r2SCAN gives Na3VO4·3H2O(11-20) surface (R3, No. 146) a surface energy γ of 0.6 J/m2. r²SCAN+rVV10 predicts that AsCo3P (Pmm2, No. 25) has a calculated density of 7.84 g/cc, an energy relative to competing phases of 148 meV per atom, a cohesive energy (E_coh) of 4.54 eV atom⁻¹ and an electronic density of states at the Fermi level N(E_F) of 0.56 per eV per atom. r²SCAN+U predicts that Cu2ZnNiO5 (Cm) has a calculated density of 6.20 g/cc, an energy relative to competing phases of 31 meV per atom and an electronic density of states at the Fermi level N(E_F) of 0.08 per eV per atom. LDA+U gives Cd2Mg13Ni3O21Zn3 (Cm, No. 8) a GBT spin-spiral twist rate of 291 ° per nm. r2SCAN predicts that FePd3Sb2 (P-6m2) has a net magnetization of 0.0 Bohr magnetons per atom. r²SCAN+rVV10 predicts that Cu2PbSe2 (Pnma, No. 62) has a net magnetization of 0.0 Bohr magnetons per atom. r²SCAN+U predicts that kröhnkite-type Na2Mn(SO4)2·2H2O has a largest site-resolved magnetic moment of 4.27 μ_B, a magnetic polarization J of 0.00 T and an energy advantage of parallel spin alignment over the best alternative arrangement of -2 meV per magnetic atom. r²SCAN+rVV10 predicts that Bi2Mn2Pd (P2/m, No. 10) has a mean atomic volume of 22 Å³ per atom. r²SCAN+U gives NiGaF5 (P21212) a largest site-resolved magnetic moment of 1.75 μ_B, a magnetic polarization J of 0.00 T and an energy advantage of parallel spin alignment over the best alternative arrangement of -16 meV per magnetic atom. r²SCAN+rVV10 gives Ge3SiTe5 (P31m) a net magnetization of 0.0 Bohr magnetons per atom. r2SCAN gives cubic double perovskite Ba2GdO6Ru a formation energy per atom of -2.7 eV atom⁻¹. r2SCAN gives Li2Se (I4/mmm) a calculated density of 2.91 g/cc, an energy relative to competing phases of 39 meV per atom and a cohesive energy (E_coh) of 3.28 eV atom⁻¹. Experiment gives Li2Se (Fm-3m) a density of 2.91 g/cm³ and a cohesive energy of 3.34 eV per atom (heats of formation). r²SCAN+U+rVV10 predicts that Ni2O5Sn (P-3m1, No. 164) has a calculated density of 5.96 g/cc, an energy relative to competing phases of 328 meV per atom and an electronic density of states at the Fermi level N(E_F) of 0.27 per eV per atom. r²SCAN+rVV10 gives the (131) surface of SbC2N2F5 (Cmcm) a surface energy γ of 0.1 J/m2. r²SCAN+rVV10 predicts that GeMn2Se6Ta (P312, No. 149) has a formation energy per atom of -0.7 eV atom⁻¹. r2SCAN gives Mn3Ti2Zr3 (P6/mmm, No. 191) a net magnetization of 0.1 Bohr magnetons per atom. r2SCAN predicts that Ag6F12Sn (R-3, No. 148) (remark: the magnetic order is undecided) has a largest site-resolved magnetic moment of 0.22 μ_B, a magnetic polarization J of 0.08 T, an abs((N_↑ − N_↓)/(N_↑ + N_↓)) at E_F of 100 % and an energy advantage of parallel spin alignment over the best alternative arrangement of 4 meV per magnetic atom. r2SCAN predicts that ordered Mg0.5Zn2.5Ir (I4mm, No. 107) has a net magnetization of 0.0 Bohr magnetons per atom. r²SCAN+rVV10 predicts that BrHoO (Pmmn, No. 59) has a mean atomic volume of 23 Å³ per atom. the RPA on the volume (on r²SCAN's orbitals) gives MgSO3·5H2O (P1, No. 1) a V_0 (RPA) of 8.37 Å³ per atom. r2SCAN gives theta-NTa an incompressibility of 361 GPa. Experiment gives it a bulk modulus of 351 GPa (powder, in situ high-pressure X-ray diffraction). r2SCAN predicts that CuN3Zr2 (P63/mcm, No. 193) has a calculated density of 6.36 g/cc, an energy relative to competing phases of 228 meV per atom and a cohesive energy (E_coh) of 6.12 eV atom⁻¹. the learned potential PET-OMATPES, at its own relaxed structure and not DFT's gives IrMoNiSi2 (P212121, No. 19) an equilibrium volume predicted by a machine-learned interatomic potential of 14.10 Å³ per atom, a ML-potential energy of formation for structures optimised with the same potential of -0.243 eV atom⁻¹ and a formation energy with respect to competing phases, with relaxations and energies from the same ML interatomic potential of 339 meV per atom. r2SCAN gives B11PSi2 (Cmc21, No. 36) an incompressibility of 160 GPa.